| compound | space group | method | remark | computed band gap [eV] | observed |
|---|---|---|---|---|---|
| MgTiIrGa | F-43m | hybrid DFT (HSE06) | - | 1.64 | - |
| KNaCuCl3 | Cmcm | DFT (r2SCAN) | - | 2.76 | - |
| Rb2Ag2ThSe4 | C2/m | hybrid DFT (HSE06) | - | 1.91 | - |
| C7H8N2S | P21/c | r²SCAN+rVV10 | - | 3.59 | - |
| C10H18O2 | P21 | r²SCAN+rVV10 | - | 4.12 | - |
| K3Li2Ba3Al4O2(BO3)6F | P-62c | hybrid DFT (HSE06) | - | 5.88 | - |
| Na2ZnS2 | Ibam | hybrid DFT (HSE06) | - | 3.57 | - |
| MgGaAs | Cmcm | hybrid DFT (HSE06) | - | 0.00 | - |
| Rb2MnFeBr6 | C2/m | hybrid DFT (HSE06) | - | 3.16 | - |
| Ba3AlSb3 | Cmce | hybrid DFT (HSE06) | - | 0.98 | - |
| Fr6At2Br3 | C2/m | r²SCAN+rVV10 | - | 0.00 | - |
| CoNbSe4 | Pmn2_1 | hybrid DFT (HSE06) | - | 0.00 | - |
| CmSI | R-3m | hybrid DFT (HSE06) | - | 3.38 | - |
| Ni2Se3 | R-3c | hybrid DFT (HSE06) | - | 0.00 | - |
| Ba2GdCmO6 | Fm-3m | hybrid DFT (HSE06) | - | 0.00 | - |
| MnHfTe4 | P2/m | r²SCAN+rVV10 | - | 0.00 | - |
| HgSnI2 | R3m | hybrid DFT (HSE06) | - | 1.92 | - |
| BaSF | C2/m | hybrid DFT (HSE06) | - | 3.65 | band gap = 2.7 eV (optical reflectance) |
| Co3F8·2H2O | P-1 | hybrid DFT (HSE06) | - | 1.87 | - |
| Fr6PoO6 | R-3 | hybrid DFT (HSE06) | - | 2.39 | - |
| Cs3(SeO4)F | I4/mcm | hybrid DFT (HSE06) | - | 6.23 | - |
| TiPt3Al | C2/c | DFT (r2SCAN) | - | 0.00 | - |
| CaBi2O6 | P-31m | hybrid DFT (HSE06) | - | 2.63 | - |
| C17H14N2O3 | P-1 | hybrid DFT (HSE06) | - | 2.94 | - |
| Yb(OH)2Cl | Pnma | hybrid DFT (HSE06) | - | 4.01 | - |
| YScCu2Ge2 | P-3m1 | hybrid DFT (HSE06) | - | 0.00 | - |
| Cs2PuAs2O6 | C2/m | hybrid DFT (HSE06) | - | 2.63 | - |
| TlSr2Cu2AmO7 | Pmm2 | r²SCAN+U | - | 0.22 | - |
| LaNb2N3 | Immm | hybrid DFT (HSE06) | - | 0.00 | - |
| TmCd2SbO6 | R3 | hybrid DFT (HSE06) | 4f levels left out | 3.47 | - |
| TlBiOSe | P4/nmm | r²SCAN+rVV10 | - | 0.66 | - |
| Cs2RbHgF5 | Immm | hybrid DFT (HSE06) | - | 4.25 | - |